First-principles data

[an estimate of Ce³⁺'s light (PBEsol ΔSCF and a learned potential's force constants, scaled to measurement)] La₁₂OCl₃₄ (Pm, monoclinic), site: La5: est. Ce(III) 5d-to-4f transition energy in emission = 3.38 eV
[r2SCAN, averaged at 300 K, over all directions] AlMg₂LiS₄ (Pmn2₁, orthorhombic): mean hole effective mass mh* = 2.09 m₀
[DFT (r2SCAN)] silver oxide (Fd3̄m, cubic), (311)-oriented surface (remark: perhaps lowered by a distortion): surface energy = 0.20 J/m^2
[DFT (r2SCAN)] ThLa₂O₃Te₂ (P4/nmm, tetragonal): theoretical band-gap energy = 1.15 eV